First-principles data

formula	symmetry	case	theory	remark	result	experimental value
hexagonal chromium(I) hydride	No. 194	-	revPBE	-	lattice parameter along the a axis 2.685 Å; unit-cell parameter c 4.363 Å	a = 2.719, c = 4.433 Å (powder, 8 K, neutron diffraction)
rhombohedral samarium metal	-	-	HSE	-	lattice parameter along the a axis 3.709 Å; unit-cell parameter c 26.637 Å	a = 3.621, c = 26.25 Å
I4 S1 Tl6	No. 128	-	rVV10	-	ΔE$_{f}$ -0.6 eV per atom	formation enthalpy = -595 kJ/mol (at 298 K, by electromotive force measurements)
rock salt stannous telluride	No. 225	-	GGA-PBE	negative for an imaginary frequency, so the structure is unstable in this method	TO phonon frequency at Γ -29.0 cm^-1	zone-centre TO phonon = 25.8 cm⁻¹ (rock salt, 4 K)
C1b MnPtSn	-	-	PET-OMATPES (a learned potential that was trained on r2SCAN), at its own relaxed structure and not DFT's	-	ΔE$_{f}$ -0.6 eV per atom	-
indium monobromide (InBr)	No. 63	-	HSE06+D3	-	optical permittivity ε$_{opt}$ 7.31	electronic permittivity = 6.5
δ-caesium lead triiodide	-	-	optB86b-vdW	-	ΔE$_{f}$ -1.1 eV per atom	formation enthalpy = -538.9 kJ/mol, or -1.117 eV/atom (solution calorimetry in DMSO)
TiFe	Pm-3m	-	r²SCAN	-	bulk modulus 207 GPa	-
bismuth tellurium iodide (BiTeI)	No. 156	at the r2SCAN+rVV10 geometry	HSE	on the structure from r²SCAN+rVV10	optical permittivity ε$_{opt}$ 10.2	electronic permittivity = 19 (in the basal plane)
Ni3Si	Pm-3m	-	PBE0	-	orientation-averaged shear modulus G 114 GPa; tensile modulus (isotropic) 295 GPa; polycrystalline Poisson's ratio ν 0.294; single-crystal elastic constant C11 348 GPa; single-crystal elastic constant C12 184 GPa; single-crystal elastic constant C13 184 GPa	Young's modulus = 139.3 GPa
dicesium tin hexaiodide (Cs$_{2}$SnI$_{6}$)	No. 225	at the r2SCAN+rVV10 geometry	G0W0@r2SCAN	-	calculated bandgap energy 1.6 eV	-
mercury indium selenide (HgIn$_{2}$Se$_{4}$)	No. 82	at the r2SCAN+rVV10 geometry	an optimally tuned hybrid with spin-orbit coupling	-	calculated minimum vertical gap between the valence and conduction bands 1.53 eV	band gap = 1.58 eV (experimental column of Table 2)
copper cadmium titanium oxide Cu$_{3}$CdTi$_{4}$O$_{12}$	No. 204	-	r2SCAN+U	-	Cu spin moment 0.69 Bohr magnetons	-
rhodium monogermanide (RhGe)	No. 62	-	vdW-DF2	-	ΔE$_{f}$ -0.4 eV per atom	formation enthalpy = -110 kJ/mol (by direct synthesis calorimetry)
fluorite-type AuGa$_{2}$	-	-	r2SCAN0	-	bulk modulus 99 GPa	-
YAg2	I4/mmm	-	r2SCAN+rVV10	-	cohesive energy (E$_{c}$) 3.87 eV per atom	-
dipotassium monosulfide (K$_{2}$S)	No. 225	-	optB86b-vdW	-	V/N 33 Å³ per atom	volume = 33.65 Å³/atom (diffraction)
intermetallic CaZn$_{2}$	No. 74	-	optB86b-vdW	-	bulk modulus 49 GPa	-
3R-silver gallate	-	-	GGA-PBEsol	-	lattice parameter along the a axis 2.985 Å; unit-cell parameter c 18.521 Å	a = 2.991, c = 18.555 Å (3-layer polytype, powder XRD)
rutile-type manganous fluoride	-	-	GGA-PBE	-	ΔE$_{f}$ -2.3 eV per atom	formation enthalpy = -190 kcal/mol (298 K)
intermetallic MnNi	No. 123	-	RPBE	-	Mn spin moment 3.28 Bohr magnetons; Ni spin moment 0.00 Bohr magnetons	MnNi (CuAu (L1_0) type, P4/mmm): ordered moment = 4 μB (for Mn, 77 K, neutron diffraction)
trippkeite copper(II) metaarsenite	-	-	HSE06+D3	-	calculated bandgap energy 3.5 eV	-
cesium silver telluride CsAg$_{5}$Te$_{3}$	No. 136	at the r2SCAN+rVV10 geometry	HSE06 with spin-orbit coupling	-	calculated bandgap energy 0.4 eV	-
B20 RuGe	P213	-	B3LYP	-	calculated bandgap energy 1.0 eV	band gap = 0.15 eV (B20 cubic, ceramic, electrical resistivity)
Yb	Fm-3m	-	HSEsol	-	Debye temperature 114 K	Yb (α, P63/mmc): Debye temperature = 117.6 K (calorimetric, at 0 K)
scandium trichloride (ScCl$_{3}$)	No. 148	-	r2SCAN0	-	lattice parameter along the a axis 6.408 Å; unit-cell parameter c 18.423 Å	a = 6.38, c = 17.78 Å (α-TiCl3 type, X-ray diffraction)
europium(III) vanadate (EuVO$_{4}$)	No. 141	-	r²SCAN	-	V/N 14 Å³ per atom	-
HgIn2Te4	I-42m	-	revPBE+D3	-	bulk modulus 32 GPa	bulk modulus = 29.9 GPa (defect stannite, single crystal, 77 K or room temperature, ultrasonic pulse superposition)
caesium thiocyanate (CsSCN)	No. 62	-	GGA-PBEsol	-	bulk modulus 13 GPa	bulk modulus = 13.2 GPa (adiabatic)
BST 50/50 (BaSrTi$_{2}$O$_{6}$)	No. 225	-	BEEF-vdW	-	lattice parameter along the a axis 7.987 Å	-
barium lanthanum indium selenide BaLa$_{2}$In$_{2}$Se$_{7}$	No. 55	-	rVV10	-	ΔE$_{f}$ -1.4 eV per atom	-
L21 Pd$_{2}$HfAl	-	-	rVV10	-	ΔE$_{f}$ -0.8 eV per atom	-